First-principles data

PBEsol predicts that F6 Fe2 Li1 Na1 [Amm2] (+1% uniaxial strain parallel to [001]) has a highest spin moment of any atom of 3.417 μ_B, an E_strained − E_unstrained of 0.273 meV per atom and a uniaxial stress (+ tensile, − compressive) of 0.817 GPa.
PBEsol gives sidorenkite (Na₃MnCPO₇) (-1% uniaxial strain parallel to [001]) a highest spin moment of any atom of 4.474 μ_B, an E_strained − E_unstrained of 0.423 meV per atom and a uniaxial stress (+ tensile, − compressive) of -1.032 GPa.
r²SCAN predicts that Ni2 O5 Sr2 [Pbam] has a highest spin moment of any atom of 1.040 μ_B.
r²SCAN gives F1 Fe1 O3 Te1 [P2₁/c] a highest spin moment of any atom of 4.150 μ_B.
PBEsol gives Fe1 Ga1 Mn1 [P6₃/mmc] a highest spin moment of any atom of 2.282 μ_B.
r²SCAN gives antifluorite potassium hexabromorhenate ((001) biaxial strain, ε = +1.2%) (remark: not the ground state) a highest spin moment of any atom of 2.518 μ_B, an E_strained − E_unstrained of 0.519 meV per atom and a direction-averaged in-plane stress σ_ip (positive for tension) of 0.237 GPa.
PBE predicts that La1 Mn9 Si4 [I4/mcm] has a highest spin moment of any atom of 1.560 μ_B.
PBE gives Ge2 Li3 Mn1 Zn2 [P-3m1] a highest spin moment of any atom of 3.600 μ_B.
PBE+U predicts that Ba2MoCrO6 [I4/mmm] has a highest spin moment of any atom of 2.860 μ_B.
PBE gives VOF (vanadium(III) oxyfluoride) [R-3] a highest spin moment of any atom of 1.666 μ_B.
PBE gives Al1 Co1 La2 O6 [P4/mmm] (remark: doubtful) a highest spin moment of any atom of 1.059 μ_B.
PBEsol gives Fe1 O6 Pb2 Ta1 [C2/m] a highest spin moment of any atom of 3.960 μ_B. Measurements on Fe1 O6 Pb2 Ta1 (alloy, R3m) find an ordered moment of 3.08 μB (for Fe, 10 K, neutron powder diffraction).
HSE06 gives O8 Ti1 V2 W1 [Pm] a highest spin moment of any atom of 1.693 μ_B.
PW91 gives cubic SrVO₃ (spin-polarized, FM) (remark: doubtful) a highest spin moment of any atom of 0.350 μ_B.
PBE gives Co1 Nb4 Si1 [P4/mcc] a highest spin moment of any atom of 0.000 μ_B.
r²SCAN predicts that K2Ni2O3F2 [C2/m] has a highest spin moment of any atom of 1.810 μ_B.
r²SCAN predicts that Co3 Fe2 Mn1 [Cmmm] has a highest spin moment of any atom of 3.338 μ_B.
PBE+U predicts that Co2OF3 [Imma] has a highest spin moment of any atom of 3.050 μ_B.
PBE gives Co4 Ge6 Mn3 [Cmm2] a highest spin moment of any atom of 3.620 μ_B.
HSEsol predicts that Sr2HfFeO6 [Fm-3m] (spins ferromagnetic) has a highest spin moment of any atom of 1.730 μ_B.
PBEsol gives LaMnO3 [R-3c] (spins ferromagnetic) a highest spin moment of any atom of 3.329 μ_B. In the lab, LaMnO3 (Pnma) shows an ordered moment of 3.7 μB (for Mn).
HSE03 predicts that CrTaN2 [Cm] (on the lattice of CrMoN2) has a highest spin moment of any atom of 1.737 μ_B.
r²SCAN+rVV10 gives Ca2 Cr2 O5 [Pbam] ((001) biaxial strain, ε = +2%) (remark: not the ground state) a highest spin moment of any atom of 2.302 μ_B.
PBE gives Ga3 La2 Mn1 [P6₃/mmc] a highest spin moment of any atom of 3.300 μ_B.
PBE gives Co1 Fe1 Na2 O4 [P-3m1] a highest spin moment of any atom of 3.939 μ_B.
PBE gives As1 Ba2 O6 V1 [Pm] (with the lattice vectors of Ba₂SbVO₆) (remark: doubtful: the k-mesh, or the interpolation on it, may be too coarse) a highest spin moment of any atom of 0.635 μ_B.
vdW-DF-cx gives Cr3 Li1 O8 [Pnnm] (remark: not the ground state) a highest spin moment of any atom of 2.555 μ_B.
r²SCAN gives CrFeNb2O8 [Imm2] a highest spin moment of any atom of 4.120 μ_B.
PBE gives Sc3Fe4IrC2 [P4/mbm] a highest spin moment of any atom of 0.390 μ_B.
r²SCAN predicts that Fe1 O5 Zr2 [Cmcm] has a highest spin moment of any atom of 3.650 μ_B.
PBE+U predicts that Ca3CrMnO6 [R-3c] has a highest spin moment of any atom of 4.240 μ_B.
r²SCAN gives PrOCl (praseodymium oxychloride) [P4/nmm] ((001) biaxial strain, ε = +3%) a highest spin moment of any atom of 1.849 μ_B.